monoclinic Zr₄HfC₂N₃ (Cm, no. 8), neutral Zr monovacancy (V_{Zr}) (site 1 of 4), 30-atom cell, from the pure elements by DFT-PBE => ΔEf 5.18 eV
rhombohedral ordered SnS₁.₂₅Se₀.₇₅ (R3m, no. 160) by DFT (LDA) => calculated largest energy gap near the Fermi level 0.511 eV, calculated energy gap between occupied and unoccupied states 0.511 eV [expt.: SnS1.25Se0.75 (alloy, P-3m1): optical gap 1.71 eV (300 K, piezoreflectance)]
CuBr2 (C2/m), sheet, 4 layers by DFT-r2SCAN => vacuum work function 6.17 eV
In2GaAl2As5 (R3m), (11-20) surface, 4.1 Å film by DFT-r2SCAN => surface energy 0.54 J/m2
Ru, (0001) surface slab, about 13 Å thick, with Fe for the outermost Ru by LDA (VWN) => density of states within about 0.2 eV of the Fermi energy 1.360 states/eV per atom, spin polarization near EF -30.65 %, highest spin moment of any atom 2.409 μB
A-La₂O₃(0001) slab, 18.5 Å film by DFT-PBE => average nearest-neighbour interatomic distance 2.439 angstrom, film thickness (nucleus to nucleus) 16.67 angstrom, minimum interatomic distance 2.356 angstrom
SrZrTe6 (Amm2), sheet, 1 layer by DFT-PBE (remark: doubtful: it includes the strain energy of another functional's geometry) => ΔHf -0.70 eV/atom
Pt (Fm-3m), Co substituting for Pt, 1 in 27 by DFT-PBE => density of states within about 0.4 eV of the Fermi energy 1.494 states/eV per atom, spin polarization near EF -9.47 %, total spin moment per cell 4.21 μB, highest spin moment of any atom 2.255 μB
monoclinic Si₄C₂SnGe (Pm, no. 6) by DFT-r2SCAN => hole conductivity effective mass (directional harmonic mean) 0.246 m_e, energy of mixing ΔE_mix (reference states: Si₂CGe and Si₂CSn, both in space group Pmn21) 13.08 meV per atom
α-PbF₂(010) slab (Pnma, no. 62), 9.6 Å film by HSE06@PBE => calculated band gap 5.53 eV [expt.: bulk PbF2 (phase not stated): band gap 5.8 eV (300 K)]
rhombohedral Al₄P₂AsSb(112̄0) slab (R3m, no. 160), 10.0 Å film by DFT-PBEsol => average nearest-neighbour interatomic distance 2.397 angstrom, film thickness (nucleus to nucleus) 9.264 angstrom, minimum interatomic distance 2.317 angstrom
orthorhombic VO₂(010) slab (Pnma, no. 62), 5.7 Å film by DFT-PBEsol => net spin moment 0.33 Bohr magnetons per atom
trigonal ordered GaSe₀.₂₅S₀.₇₅ (P3m1, no. 156), neutral Se monovacancy (V_{Se}), under -2.4% of biaxial strain in the (0001) plane, 32-atom cell, from the pure elements by PBE+D3(BJ) => ΔEf 2.00 eV
CdSb4 (P21/c), (001) surface, 13.6 Å film by DFT-PBE => IP 4.66 eV
L10 CoNi (P4/mmm) by DFT-PBEsol => volume 10.4 Å³ per atom
monoclinic Sn₃SiGe₂O₁₂ (P2, no. 3) by r²SCAN+D3(BJ) (remark: doubtful: it includes the strain energy of another functional's geometry) => energy of mixing ΔE_mix (reference states: SnSiO₄ and SnGeO₄, both in space group P2) 6.963 meV per atom